DFT results

triclinic Cs4NaPb(N3)S3 (space group P1) by r2SCAN -> volume 31.6 Å³ per atom
orthorhombic P12O25 (space group Pmn2_1) by r2SCAN+rVV10 -> density 2.92 g/cm³, energy above competing phases 10 meV/atom, cohesive energy 5.11 eV/atom
trigonal SrGeIrO6 (space group P312) by r2SCAN -> density 6.16 g/cm³, energy above competing phases 4 meV/atom, cohesive energy 5.03 eV/atom
monoclinic Cs7KTl4Mn4Br12Cl12 (space group C2) by r2SCAN+rVV10 -> bulk modulus 25 GPa
monoclinic ScTa3 (space group C2/m) by r2SCAN -> density 12.35 g/cm³, energy above competing phases 48 meV/atom, cohesive energy 6.93 eV/atom, states at Fermi level 1.16 per eV per atom
orthorhombic Nb2SiO5 (space group Fdd2) by r2SCAN -> formation energy -2.53 eV per atom
Y2MgCo5Ni4 (space group R3m) by r2SCAN -> density 7.30 g/cm³, energy above competing phases 26 meV/atom, cohesive energy 4.54 eV/atom, states at Fermi level 0.86 per eV per atom
hexagonal lithium iodide by HSE06 -> computed band gap 5.40 eV; vs experiment: LiI (P63mc): optical gap 6.12 eV (film, exciton spectrum)
monoclinic SrInRuO5 (space group C2/m) by r2SCAN -> density 6.18 g/cm³, energy above competing phases 66 meV/atom, cohesive energy 4.96 eV/atom
monoclinic Li2Mn2GeO5 (space group P2_1) by HSE06 -> computed least direct gap 3.11 eV
monoclinic BiSnF5 (space group P2_1/c) by r2SCAN+rVV10 -> formation energy -2.56 eV per atom
orthorhombic CrAgGe2 (space group Pbcm) by r2SCAN -> volume 17.7 Å³ per atom
PaNi2Ir3 (space group P6/mmm) by r2SCAN -> magnetic moment 0.00 μB per atom
monoclinic ZnAlSiP3 (space group Cm) by LAK -> magnetic moment 0.00 μB per atom
Ag2Cu3O6 (space group P-1) by r2SCAN -> density 6.10 g/cm³, energy above competing phases 55 meV/atom, cohesive energy 3.59 eV/atom, states at Fermi level 0.43 per eV per atom
triclinic Sr3Y2Se8 (space group P-1) by the learned potential PET-MAD, at its own relaxed structure and not DFT's -> volume in a learned potential, at its own relaxed structure 33.20 Å³ per atom, formation energy in a learned potential, at its own relaxed structures -1.863 eV per atom, energy above rivals in a learned potential, at its own relaxed structures 107 meV per atom